Computed values

GGA-PBE run on Re (P63/mmc), neutral Re interstitial, 36-atom cell, from the pure elements (remark: doubtful) finished: formation energy E_f = 8.3 eV
PET-MAD-S 1.6 (machine-learned potential) run on BaCa3F4Cl4 (I4mm) finished: enthalpy of formation = -3.5 eV per atom
MACE-MPA-0 (machine-learned potential) run on Ag1 Bi2 Cu1 Li4 (R3m), neutral silver-on-copper antisite defect, 32-atom cell, from the pure elements finished: formation energy E_f = -0.3 eV
optB88-vdW run on NbVC (P21/m), (010) surface, 6.0 Å film (remark: doubtful: it includes the strain energy of another functional's geometry) finished: E_surf = 3.2 J/m²
GGA-PBE run on Al4 Cu1 Ru1 (R-3m), (11-20)-oriented surface, 4.1 Å film finished: E_surf = 1.3 J/m²
GGA-PBEsol run on Br3 Cs2 I3 Mg2 (Pm), iodine-site tellurium (site 1 of 3), 11.1% Te finished: maximum spin magnetic moment on a single atom = 0.356 μ_B
r²SCAN run on Ga5Al3As8 (P3m1) finished: unit-cell parameter a = 3.999 Å, unit-cell parameter c = 26.35 Å
MACE-MPA-0 (machine-learned potential) run on L12-ordered CuAu3, (1 1 1)-oriented surface, 4.6 Å film finished: E_surf = 0.7 J/m²
GGA-PBEsol run on orthorhombic tridymite (silicon(IV) oxide) (C222_1) finished: mean atomic volume = 15 Å3/atom; vs measured: volume = 15.08 Å³/atom (diffraction)
r²SCAN run on wurtzite magnesium telluride, neutral missing tellurium atom, 36-atom cell, Te-rich finished: formation energy E_f = 4.1 eV
r²SCAN run on O4 Si1 Sn1 (I-4), (1 0 0)-oriented surface, 5.3 Å film finished: calculated direct gap Eg,dir = 3.317 eV
rVV10 run on B2CTe (R3m), Se substituting for Te, 1 in 7 (remark: doubtful) finished: unit-cell parameter c = 18.54 Å